Computed values

With PBE, we obtain for rhombohedral Sn3Ge7 [R3m, #160] (+0.75% equibiaxial strain in (0001)) a strain perpendicular to the (0001) plane of -0.354 %.
Calculations on orthorhombic HfNiSi2 [Pmn21, #31] with AM05 yield a heat of formation of -0.70 eV per atom.
With PBE, we obtain for TiS [P63/mmc] (-0.8% uniaxial strain along [0001]) a density of states N(E) averaged over approximately EF ± 0.2 eV of 0.589 states/eV per atom.
With PET-OMat-S (machine-learned potential), we obtain for C54-TiSi2 (biaxially strained by +2% in the (001) plane, cell otherwise fixed) an E_strained − E_unstrained of 10.05 meV atom⁻¹ and a mean in-plane stress (negative in compression) of 5.478 GPa.
Calculations on half-Heusler TiCoSb [F-43m, #216] (+2.4% [110] uniaxial strain) with r2SCAN yield a total (electronic + ionic) dielectric constant of 29.9.
Calculations on trigonal RuCo [P3m1, #156] (-0.8% [0001] uniaxial strain) with PBEsol yield a density of states N(E) averaged over approximately EF ± 0.2 eV of 1.010 states/eV per atom, a spin polarisation near the Fermi level of -11.33 %, a maximum atom-resolved spin moment of 1.370 μ_B, an E_strained − E_unstrained of 1.092 meV atom⁻¹ and a uniaxial stress (tension positive) of -3.598 GPa.
With Stillinger-Weber (force field), we obtain for Cd6Se3TeS2 [P2] a softest optical mode frequency at q = 0 (negative if unstable) of 36.24 cm-1.
With optB88-vdW, we obtain for cubic ZrHg3 [Pm-3m, #221] (remark: doubtful) a ⟨vF⟩ of 3.777 10⁵ m/s.
With PBE, we obtain for monoclinic Tl3AsSe2S [Cm, #8] (-0.8% [001] uniaxial strain) (remark: doubtful) a one-third of the trace of the high-frequency dielectric tensor of 9.632 and a direction-averaged n(0) of 3.103.
Calculations on trigonal ZrSe2 [P-3m1, #164] with PBE+D3(BJ) yield a softest optical mode frequency at q = 0 (negative if unstable) of 100.6 cm-1.
Calculations on trigonal SnSSe [P-3m1, #164] (-2.4% equibiaxial strain in (0001)) with PBE+D3(BJ) yield a softest optical mode frequency at q = 0 (negative if unstable) of 26.36 cm-1.
With PET-OMAD-S (machine-learned potential), we obtain for trigonal TiMoN2 [P-3m1, #164] a polycrystalline shear modulus in the Voigt-Reuss-Hill approximation of 186.7 GPa, a VRH-averaged elastic modulus E of 465.1 GPa, a C11 of 497.2 GPa, a C12 of 162.4 GPa, a C13 of 203.3 GPa and a C33 of 641.4 GPa.
Calculations on TlIn [Fd-3m] with LDA yield a heat of formation of 0.02 eV per atom.
Calculations on orthorhombic Ni2GeSi [Pmn21, #31] with PBE yield a heat of formation of -0.40 eV per atom.
Calculations on monoclinic GeCSe4 [C2/m, #12] with HSEsol yield a calculated Eg (direct) of 1.037 eV.
With MEAM (force field), we obtain for monoclinic Ni3Al4 [C2/m, #12] (remark: doubtful: it relaxed to a cell whose proportions differ from the given one's by over 8%) a polycrystalline shear modulus in the Voigt-Reuss-Hill approximation of 45.68 GPa and a VRH-averaged elastic modulus E of 120.8 GPa.
Calculations on MnZrO3 [R-3] with r2SCAN yield an atomic volume of 12.2 Å³ per atom.
Calculations on orthorhombic ZrMoTe4 [Pmn21, #31] with LDA yield a density of states N(E) averaged over approximately EF ± 0.4 eV of 0.553 states/eV per atom.
Calculations on Si2GeC [P-4m2] (-0.8% uniaxial strain along [110]) with PBEsol yield a density of states N(E) averaged over approximately EF ± 0.2 eV of 0.223 states/eV per atom and a ⟨vF⟩ of 5.337 10⁵ m/s.
Calculations on L12 ScIn3 with r2SCAN yield an atomic volume of 22.6 Å³ per atom. Experimentally, it has a volume of 22.18 Å³/atom (diffraction).
Calculations on rhombohedral LaSbAl2O6 [R3, #146] with PBE yield a heat of formation of -2.67 eV per atom.
Calculations on a 2D form of HfSSe with PBEsol yield an ionization potential of 5.70 eV.
Calculations on hexagonal AgAl [P-6m2, #187] (+1.6% [0001] uniaxial strain) with PBE yield a softest optical mode frequency at q = 0 (negative if unstable) of 118.4 cm-1.
Calculations on trigonal HgZnSe2 [P3m1, #156] (+1% equibiaxial strain in (0001)) with r2SCAN yield a strain perpendicular to the (0001) plane of -0.747 %.
With r2SCAN+D3(BJ), we obtain for trigonal MgZnO2 [P3m1, #156] an atomic volume of 11.7 Å³ per atom.
Calculations on LuSi2 [P6/mmm] (+1% biaxial strain in the (0001) plane) with PBE yield a unit cell dimension a of 4.137 Å, a c-axis length of 3.753 Å, a D_calc of 6.899 g/cm3, a mean nearest-neighbour (NN) spacing of 2.605 Å, a shortest Lu nearest-neighbour distance of 3.038 Å and a maximum distance from Lu to its first-shell neighbors of 3.038 Å. In experiments on unstrained LuSi2 (AlB2 type, P6/mmm), a = 3.745, c = 4.05 Å. In experiments on unstrained LuSi2 (phase not stated), the density is 7.8 g/cm³ (X-ray).
With PBEsol, we obtain for orthorhombic MgHfH3 [Cmcm, #63] a density of states N(E) averaged over approximately EF ± 0.2 eV of 0.242 states/eV per atom.
Calculations on tetragonal BaTiO3 [P4mm] (at 8 GPa) with rigid-ion Morse (force field) (remark: doubtful) yield an atomic volume of 12.3 Å³ per atom. Measurements on BaTiO3 (P4mm) at ambient pressure find a volume of 12.86 Å³/atom (diffraction).
With PBEsol, we obtain for rhombohedral Mg2Cd3Te5 [R3m, #160] (+1% [0001] uniaxial strain) a mh* (harmonic average over directions) of 0.246 m0, an E_strained − E_unstrained of 0.440 meV atom⁻¹ and a uniaxial stress (tension positive) of 0.471 GPa.
With r2SCAN, we obtain for tetragonal Cd2TeSe [P-4m2, #115] (biaxially strained by -3.6% in the (110) plane, cell otherwise fixed) a mean nearest-neighbour (NN) spacing of 2.651 Å, a shortest Se nearest-neighbour distance of 2.619 Å and a maximum distance from Se to its first-shell neighbors of 2.619 Å.
Calculations on monoclinic SiCO4 [P2, #3] (+1.5% equibiaxial strain in (001)) with PBEsol yield an E_strained − E_unstrained of 2.693 meV atom⁻¹ and a mean in-plane stress (negative in compression) of 2.929 GPa.
With r2SCAN, we obtain for forsterite (Mg2SiO4) [Pnma] (at 2.5 GPa) a calculated Eg (direct) of 5.794 eV. Measurements on Mg2SiO4 (forsterite, Pnma) at ambient pressure find a band gap of 8.7 eV (300 K, normal-incidence specular reflectance).